compound & space group & system & experiment & functional & remark & result \\
\hline
NaTaO$_3$ & No. 62 & - & - & GLLB-SC & - & hole effective mass (harmonic mean over directions) 2.315 mₑ \\
CdB$_2$HfO$_6$ & No. 148 & - & - & DFT (PBE) & - & conduction-band effective mass 0.57 mₑ \\
GaAl$_2$N$_3$ & No. 156 & P3m1 order with 33% unlike pairs & - & DFT-LDA & doubtful: it includes the strain energy of another functional's geometry & ΔE vs. P63mc order -0.062 meV per atom \\
HfZrSn$_4$S$_{12}$ & - & free-standing 2D crystal, +1% uniaxial strain along a shortest lattice vector & - & LAK & - & calculated minimum vertical band gap 1.690 eV \\
CuNbO$_3$ & No. 167 & - & CuNbO3 (C2/m): volume = 13.54 Å³/atom (diffraction) & DFT (PBE) & - & cell volume per atom 11.3 Å3/atom \\
TiSnS$_4$ & No. 164 & +2.4% biaxial strain in the (0001) plane & - & GW (G₀W₀@PBE) & - & calculated minimum vertical band gap 1.364 eV \\
WS$_2$ & - & free-standing 2D crystal & - & LDA (VWN) & - & calculated minimum vertical band gap 1.795 eV \\
CoPt2PdSi4 & Pm & - & - & DFT (PBEsol) & - & cell volume per atom 13.9 Å3/atom \\
InPbO$_2$ & No. 123 & - & - & DFT (PBEsol) & - & density ρ 9.171 g/cm³; avg. NN distance r$_{NN}$ 2.519 Å; a 3.562 Å; c lattice constant 5.051 Å; average of the 6 shortest interatomic distances from the O site 2.521 Å \\
In$_2$NAs & No. 8 & - & - & r2SCAN+rVV10 & - & mean density of states in a window of roughly ±0.4 eV centred on E$_F$ 0.089 states/eV per atom \\
MnCoPdPt & Pmm2 & - & - & r2SCAN meta-GGA & not the ground state & calculated VBM–CBM gap 0.00 eV \\
PbMgSSe & No. 123 & - & - & DFT (PBEsol) & - & cell volume per atom 23.5 Å3/atom \\